Calculated properties

Compound; Symmetry; Functional; Remark; Result; experiment
lithium peroxide; P-6m2, #187; r2SCAN; without LO-TO splitting; highest zone-center phonon 841 cm-1; LiO (P63/mmc): highest zone-centre phonon = 790 cm⁻¹ (powder, Raman)
B2AsBi; P-4m2, #115; r2SCAN; -; "elastic constant C33 209.0 GPa; elastic constant C44 104.7 GPa; Poisson's ratio (Hill average) 0.164; longitudinal speed of sound in a polycrystal 5.510 km/s; transverse speed of sound in a polycrystal 3.494 km/s; elastic Debye temperature 445.9 K"; -
ZrTa2C3; Immm, #71; HSE06; doubtful: it includes the strain energy of another functional's geometry; formation energy -0.86 eV/atom; -
Cu2YMg; P63/mmc, #194; SG4; -; density of states within about 0.2 eV of the Fermi level 0.756 states/eV per atom; -
VNbHfN3; P312, #149; r2SCAN+rVV10; -; "density of states within about 0.4 eV of the Fermi level 0.315 states/eV per atom; spin polarisation near the Fermi level -43.95 %; largest spin moment on one atom 1.539 μB"; -
Al3CuP2Te2; P-4m2, #115; r2SCAN; -; lowest optical phonon at the zone centre (negative if imaginary) 55.11 cm⁻¹; -
ScNa2AsS4; P2/m, #10; PBEsol; -; formation energy -1.19 eV/atom; -
Ti2CO; P4/mmm, #123; HSE06; without LO-TO splitting; highest zone-center phonon 604 cm-1; -